Compound & Symmetry & Case & Functional & Remark & Result & observed \\
\hline
cubic TaC & - & - & r2SCAN & - & density of states within about 0.2 eV of the Fermi level 0.301 states/eV per atom; mean Fermi velocity 9.940 10⁵ m/s; Drude plasma energy (mean over directions) 8.472 eV; resistivity times mean free path, ρλ (mean over directions) 6.931 10⁻¹⁶ Ω m² & plasma energy 7.9 eV (fit to optical phase data) \\
Hf2NbSb & P4/mmm & - & PBEsol & - & density of states within about 0.2 eV of the Fermi level 0.614 states/eV per atom; mean Fermi velocity 4.377 10⁵ m/s; shear modulus (Hill average) 73.34 GPa; Young's modulus (Hill average) 186.7 GPa; elastic constant C11 213.2 GPa; elastic constant C12 113.8 GPa & - \\
Hf$_{2}$CrIn & P4/mmm, tetragonal & - & r2SCAN & - & density of states within about 0.2 eV of the Fermi level 0.621 states/eV per atom; mean Fermi velocity 3.357 10⁵ m/s & - \\
TaRu$_{3}$Co$_{2}$ & P$\bar{6}$m2, hexagonal & - & LDA & - & density of states within about 0.2 eV of the Fermi level 1.250 states/eV per atom; spin polarisation near the Fermi level 11.28 %; largest spin moment on one atom 0.979 μB & - \\
SnSi$_{3}$ & Cmcm, orthorhombic & biaxial ε$_{∥}$ = -1.5%, (100) plane & HSE06 & - & density of states within about 0.2 eV of the Fermi level 0.143 states/eV per atom & - \\
Nb2W3Al & R-3m & - & r2SCAN+SOC & - & density of states within about 0.2 eV of the Fermi level 0.516 states/eV per atom & - \\
Ta2NbIr & Fm-3m & - & PBEsol & - & density of states within about 0.2 eV of the Fermi level 0.447 states/eV per atom; mean Fermi velocity 3.561 10⁵ m/s; Drude plasma energy (mean over directions) 3.597 eV; resistivity times mean free path, ρλ (mean over directions) 21.30 10⁻¹⁶ Ω m² & - \\
HfPdCuGa$_{2}$ & I$\bar{4}$m2, tetragonal & in the HfPdCuSi$_{2}$ lattice & HSE12s+SOC & - & density of states within about 0.2 eV of the Fermi level 0.475 states/eV per atom & - \\
Ti$_{6}$N & P$\bar{3}$1m, trigonal & - & r2SCAN & - & density of states within about 0.2 eV of the Fermi level 0.725 states/eV per atom & - \\
Ti$_{2}$Ge & P4/nmm, tetragonal & - & PBEsol & - & density of states within about 0.2 eV of the Fermi level 0.873 states/eV per atom; Drude plasma energy (mean over directions) 3.575 eV; Drude plasma energy (in the basal plane) 4.042 eV; Drude plasma energy (along c) 2.378 eV; resistivity times mean free path, ρλ (mean over directions) 12.73 10⁻¹⁶ Ω m²; resistivity times mean free path, ρλ (in the basal plane) 10.07 10⁻¹⁶ Ω m² & - \\
Ga3AlPBi3 & Pmm2 & - & mTASK & - & density of states within about 0.2 eV of the Fermi level 0.013 states/eV per atom & - \\
TaPd$_{2}$Ga & P4/mmm, tetragonal & - & PBEsol & - & density of states within about 0.2 eV of the Fermi level 0.627 states/eV per atom; mean Fermi velocity 5.037 10⁵ m/s; shear modulus (Hill average) 65.81 GPa; Young's modulus (Hill average) 177.8 GPa; elastic constant C11 271.0 GPa; elastic constant C12 148.8 GPa & - \\
TiMg & P4/nmm & - & r2SCAN & doubtful & density of states within about 0.2 eV of the Fermi level 0.524 states/eV per atom; mean Fermi velocity 2.980 10⁵ m/s & - \\
Ta2ZnAl & Amm2 & +1% biaxial strain in the (001) plane & rev-vdW-DF2 & - & density of states within about 0.2 eV of the Fermi level 0.477 states/eV per atom; mean Fermi velocity 3.853 10⁵ m/s & - \\
B1 ScSe & - & biaxial ε$_{∥}$ = -0.75%, (110) plane & WC+SOC & - & density of states within about 0.2 eV of the Fermi level 0.623 states/eV per atom; mean Fermi velocity 6.401 10⁵ m/s & - \\
TiNiCoAl & F-43m & at 8 GPa & HSE06 & - & density of states within about 0.2 eV of the Fermi level 0.623 states/eV per atom; mean Fermi velocity 3.773 10⁵ m/s & - \\